Calculated properties

Calculations on Al2SnSi3O11 (P1) with HSE06+D3(BJ) yield a mean atomic volume of 13.2 A^3/atom.
Calculations on Zr3CuAu2Ga3Sn3 (P-1) (-1% biaxial strain in the (010) plane) with DFT-PBEsol yield a mean atomic volume of 18.2 A^3/atom.
With PBEsol+DMFT, we obtain for the Mg-Nb-Ir-Zn compound MgNbIrZn (F4̄3m) a largest long-lived d-shell local moment in the paramagnetic state of 0.000 μ_B and a highest instantaneous on-site magnetic moment of the d electrons of 1.763 μ_B.
With DFT-PBEsol, we obtain for Lu₂B₃C (Imm2) an elastic-constant Debye temperature TD of 653.8 K.
Calculations on SnCd₃SeTe₃ (P4/mmm) with HSEsol yield a calculated energy gap of 0.00 eV.
With DFT-PBEsol, we obtain for SnGe₃STe₃ (Pm) a mean atomic volume of 26.2 A^3/atom.
Calculations on yttrium(III) selenide (Y₂Se₃) (Fddd) with MACE-MPA-0 (machine-learned potential) yield a wavenumber of the lowest-lying optical phonon at the Brillouin zone centre (negative if imaginary) of 41.53 cm-1.
With TASK, we obtain for In₇P₂As₅ (R3m) a calculated energy gap of 0.82 eV.
Calculations on the Nb-Cu-Ag compound Nb₂Cu₃Ag (P6̄m2) with BLYP (remark: doubtful: it includes the strain energy of another functional's geometry) yield an excess enthalpy over a mechanical mixture of P6/mmm NbCu₂ and P6/mmm NbAg₂ of 39.13 meV per atom.
With DFT-PBEsol, we obtain for HgSn3S2Te2 (Cm) a mean atomic volume of 30.3 A^3/atom.
Calculations on Ta5Pd2 (I4/mmm) (+1.6% biaxial strain in the (001) plane) with DFT-r2SCAN yield an average DOS within approximately ±0.2 eV of the Fermi level of 0.837 states/eV per atom, an E_strain of 7.120 meV per atom and an average in-plane stress (tensile positive) of 3.873 GPa.
With DFT-r2SCAN, we obtain for Zn₃Cd₂Se₃Te₂ (R3m) (+0.5% (112̄0) biaxial strain) a wavenumber of the lowest-lying optical phonon at the Brillouin zone centre (negative if imaginary) of 25.50 cm-1.
Calculations on orthorhombic tin monosulfide (Pnma) (-1.5% (001) biaxial strain) with PET-OMat-S (machine-learned potential) yield an E_strain of 0.901 meV per atom and an average in-plane stress (tensile positive) of -0.386 GPa.
Calculations on YLaO₂BrI (Imm2) with r²SCAN+D3(BJ)-ATM yield an effective mass of electrons of 0.99 m0.
With DFT-r2SCAN, we obtain for potassium lithium iridium hydride (K₂LiIrH₆) (P3̄m1) a wavenumber of the lowest-lying optical phonon at the Brillouin zone centre (negative if imaginary) of 80.82 cm-1.
Calculations on BeSrPH (P3m1) (at the lattice parameters of CaBePH) with PET-OMAD-S (machine-learned potential) (remark: without LO-TO splitting) yield a highest-frequency Γ mode without LO–TO splitting of 1441 cm-1.
Calculations on Al₃InAsSb₃ (R3m) with mBEEF yield a calculated energy gap of 0.90 eV.
With MACE-MPA-0 (machine-learned potential), we obtain for Mn₂CuAs₂O₈ (P1̄) a K0 of 64 GPa.
Calculations on TaNbSiC3 (P3m1) with PET-OMat-S (machine-learned potential) yield a K0 of 187 GPa.
With Stillinger-Weber (force field), we obtain for Hg3S2Se (Imm2) (remark: without LO-TO splitting) a highest-frequency Γ mode without LO–TO splitting of 345 cm-1.
With SevenNet-0 (machine-learned potential), we obtain for zirconium niobium gallium nitride (Zr₃NbGa₂N₂) (P3m1) a c44 of 52.96 GPa, a polycrystalline Poisson's ratio ν (Hill average) of 0.365, a polycrystalline P-wave velocity of 5.472 km/s, an isotropic aggregate VS of 2.523 km/s and an elastic-constant Debye temperature TD of 336.0 K.
With DFT-HSE06, we obtain for lanthanum scandium indium oxide (LaScIn₂O₆) (R3̄) a c33 of 199.8 GPa, a c44 of 45.55 GPa, a polycrystalline Poisson's ratio ν (Hill average) of 0.302, a polycrystalline P-wave velocity of 6.105 km/s, an isotropic aggregate VS of 3.252 km/s and an elastic-constant Debye temperature TD of 438.2 K.
With r²SCAN+SOC, we obtain for W₄La₂SiGe₃C₂ (I4mm) a mean atomic volume of 16.8 A^3/atom.
With SevenNet-0 (machine-learned potential), we obtain for thortveitite-type cobalt pyroarsenate (5 GPa) (remark: without LO-TO splitting) a highest-frequency Γ mode without LO–TO splitting of 854 cm-1.
With r²SCAN+SOC, we obtain for scandium gallium aluminum phosphide (ScGa₄AlP₆) (P3m1) a ΔEf of -0.64 eV atom⁻¹.
Calculations on indium gallium sulfide (InGaS₃) (Cmc2₁) (+0.75% (010) biaxial strain) with r²SCAN+D3(BJ) yield an a-axis length of 3.791 Å, a b of 19.11 Å, a cell length c of 6.201 Å, a crystallographic density Dx of 4.150 g/cm^3, an avg. NN distance rNN of 2.333 Å and a shortest Ga–neighbor distance in the first coordination shell of 2.237 Å. Measurements on InGaS3 (Cmc21) find a = 3.811, b = 19.06, c = 6.194 Å (on the paper's own axes).
Calculations on stannite HgCu₂GeS₄ (I4̄2m) (-1.5% uniaxial deformation along [110]) with MACE-MPA-0 (machine-learned potential) yield a mean atomic volume of 20.4 A^3/atom. Experiment gives unstrained HgCu2GeS4 (I-42m) a volume of 19.84 Å³/atom (diffraction).
Calculations on magnesium potassium zinc hydride (MgK₂ZnH₆) (Fm3̄m) with PET-MAD-S 1.6 (machine-learned potential) yield a ΔEf of -0.23 eV atom⁻¹.
With r²SCAN0+SOC, we obtain for KNa₂PO₄ (I4̄2m) a calculated minimum direct energy gap of 7.489 eV.
With HSE06+D3, we obtain for ScHBrI (P6₃mc) a mean atomic volume of 21.9 A^3/atom.
With DFT-PBEsol, we obtain for rocksalt calcium telluride (Fm3̄m) (biaxially strained by -3.6% in the (001) plane, cell otherwise fixed) an E_strain of 31.55 meV per atom and an average in-plane stress (tensile positive) of -4.910 GPa.
Calculations on Sn₄SrSe₂S₃ (Imm2) with vdW-DF2 (remark: doubtful) yield a hole effective mass (harmonic mean over directions) of 0.231 m0.